SevenNet-l3i5 (machine-learned potential) gives Hf4Ru3Zn (space group P4/mmm) an isotropic shear modulus μ (Hill approximation) of 33.80 GPa, an aggregate Young's modulus Y (VRH) of 94.91 GPa, a c11 of 212.0 GPa, a c12 of 148.2 GPa, a c13 of 141.8 GPa and a c33 of 196.3 GPa.

r2SCAN+D3(BJ) gives YClAt2 (space group R3m) an electron band mass of 0.67 m_0.

As measured, unstrained InSe (P63/mmc) has a band gap of 1.27 eV (300 K, optical absorption). B3LYP gives β-InSe (+1.12% shear strain between [11-20] and [1-100]) a calculated band gap of 1.5 eV.

GGA-PBEsol predicts that Rh4Zn3Sb (space group I4/mmm) has an atomic volume of 14 Å³ per atom.

As measured, unstrained CsPbBr3 (Pnma) has a hole mass of 0.24 m_e (single crystal, angle-resolved photoelectron spectroscopy). HSE gives tetragonal CsPbBr3 (+2.4% biaxial strain in the (001) plane, other dimensions held) a calculated minimum direct band gap of 2.656 eV, a directionally averaged hole effective mass (harmonic mean) of 0.233 m_0, a total energy per atom referenced to zero strain of 5.776 meV per atom and an average in-plane stress (tensile positive) of 0.854 GPa.

vdW-DF-cx gives Hf4AgIn3 (space group I4/mmm) (+3% biaxial strain in the (100) plane) a DOS within ~0.2 eV of E_F of 0.799 states/eV per atom.

MACE-MPA-0 (machine-learned potential) predicts that Sc4NiPt2Pd (space group R-3m) has an E_form of -1.0 eV per atom.

MACE-MPA-0+D3(BJ) (machine-learned potential) gives CuHg2InS4 (space group Pmn21) an atomic volume of 23 Å³ per atom.

PET-MAD-S 1.6 (machine-learned potential) gives K2ZrPoO6 (space group Fm-3m) an atomic volume of 14 Å³ per atom.

r²SCAN predicts that La4Ga3FeO12 (space group P-1) has an isotropic shear modulus μ (Hill approximation) of 87.37 GPa, an aggregate Young's modulus Y (VRH) of 225.3 GPa, a maximum spin magnetic moment on a single atom of 4.027 μ_B, a VRH Poisson's ratio of 0.290, a polycrystalline P-wave velocity of 6.471 km/s and a transverse wave speed c_T in a polycrystalline solid of 3.521 km/s.

PET-OMat-S (machine-learned potential) gives ScTiNi2 (space group P4/mmm) a c44 of 41.36 GPa, a VRH Poisson's ratio of 0.346, a polycrystalline P-wave velocity of 5.501 km/s, a transverse wave speed c_T in a polycrystalline solid of 2.671 km/s and a Debye temperature from elastic constants of 363.9 K.

HSE predicts that mu-Nb6Co7 (space group R-3m) has a DOS within ~0.4 eV of E_F of 0.568 states/eV per atom, a spin polarisation near the Fermi level of 25.35 % and a maximum spin magnetic moment on a single atom of 2.217 μ_B.